{"formula": "PtNiSi2", "sg": "Pmn21", "xc": "DFT-PBE", "atomic volume [Å3/atom]": 13.9}
{"formula": "BaGe", "sg": "P63/mmc", "case": "started as wurtzite", "experiment": "BaGe (Cmcm): volume = 32.45 Å³/atom (diffraction)", "xc": "DFT (LDA)", "atomic volume [Å3/atom]": 43.8}